[HSE] CdSnSSe (Pmm2), at 2 GPa: computed band gap = 0.0 eV
[HSE] ScAgHfS4 (Imma), on the lattice of ScAgHfSe4: computed band gap = 2.0 eV
[r²SCAN] Hf₅Te₄ (I4/m, no. 87), under biaxial strain of -0.5% in the (001) plane: strain normal to the (001) plane = 0.510 %
[GGA-PBEsol] Y₂InGaAl₃P₇ (Cm, no. 8): volume = 24 Å³ per atom
[vdW-DF-cx] MgMnF6 (P312): largest spin moment on one atom = 2.641 μB
[SCAN+rVV10] rutile-type palladium(II) fluoride, initial structure: rutile: energy of formation = -1.3 eV per atom [experiment: formation enthalpy -495 kJ/mol, or -1.71 eV per atom (at 298 K, by solution calorimetry)]
[GGA-PBEsol] D022 vanadium trialuminide (I4/mmm, no. 139), under biaxial strain of -1% in the (110) plane: volume = 14 Å³ per atom
[GGA-PBEsol] AgCu₅ (P2/m, no. 10): lowest optical phonon at the zone centre (negative if imaginary) = 73.77 cm⁻¹
[r²SCAN] Fe₅Co₂Ni (R3m, no. 160), under biaxial strain of +1.2% in the (0001) plane: net moment = 2.3 μB per atom
[r²SCAN] GaAl₆NAs₆ (Cm, no. 8), -2.4% uniaxial strain parallel to [100]: lattice constant a = 16.32 Å, lattice constant b = 3.923 Å, lattice constant c = 9.502 Å, density = 4.049 g/cm³, mean distance to the nearest neighbour = 2.293 Å, shortest distance from N to its first shell of neighbours = 1.914 Å
[r2SCAN+rVV10] Ti2SeS (P-3m1): volume = 16 Å³ per atom
[r2SCAN+rVV10] B₂PN (Amm2, no. 38): lattice constant a = 2.828 Å, lattice constant b = 6.965 Å, lattice constant c = 5.029 Å, density = 2.233 g/cm³, mean distance to the nearest neighbour = 1.556 Å
[EAM (force field)] Ta₂NiMo₆ (C2/m, no. 12): shear modulus (Hill average) = 95.42 GPa, Young's modulus (Hill average) = 249.7 GPa, Poisson's ratio (Hill average) = 0.308, longitudinal speed of sound in a polycrystal = 5.426 km/s, transverse speed of sound in a polycrystal = 2.857 km/s, elastic Debye temperature = 379.6 K
[PET-OMat-S (machine-learned potential)] Ta₂Mo₉ (C2/m, no. 12): bulk modulus = 241 GPa
[r²SCAN] Ge7Si4C3 (R3m), +0.8% biaxial strain in the (0001) plane: lattice constant a = 3.670 Å, lattice constant c = 62.75 Å, density = 4.470 g/cm³, mean distance to the nearest neighbour = 2.132 Å, shortest distance from Si to its first shell of neighbours = 1.885 Å, longest distance from Si to its first shell of neighbours = 2.397 Å
[PBEsol+DMFT] Sc₄Fe₂O (I4/mmm, no. 139): largest lasting moment of a d shell in the paramagnet = 1.328 μB, largest instantaneous moment of a d shell = 2.121 μB, mass enhancement of the quasiparticles = 2.378
[GGA-PBEsol] SmAg₂Ge₂ (I4/mmm, no. 139): lattice constant a = 4.284 Å, lattice constant c = 10.81 Å, density = 8.564 g/cm³, mean distance to the nearest neighbour = 2.663 Å [experiment: a = 4.231, c = 11.055 Å (single crystal, 295 K, single-crystal X-ray diffraction)]
[HSE] RbKSrCr2O8 (R3m), +4.5% biaxial strain in the (0001) plane: volume = 17 Å³ per atom
[r²SCAN] MgSbTe₂Cl (C2/m, no. 12): energy of formation = -0.8 eV per atom
[MACE-MPA-0 (machine-learned potential)] Ta₅Mo (P3̄m1, no. 164): volume = 18 Å³ per atom
[PET-OMat-S (machine-learned potential)] V4CuTe8 (F-43m) (remark: without LO-TO splitting): top optical phonon = 266 cm⁻¹
[r2SCAN+SOC] Rb₄In₄As₃P (P1, no. 1): computed band gap = 0.7 eV
[OFR2] triiron aluminide (I4/mmm, no. 139), non-spin-polarized (remark: doubtful: it includes the strain energy of another functional's geometry): energy relative to the ferromagnetic start = 401.3 meV per Fe atom
[SOGGA] Pb₂Ga₂O₅ (Immm, no. 71): mean electron mass = 0.84 electron masses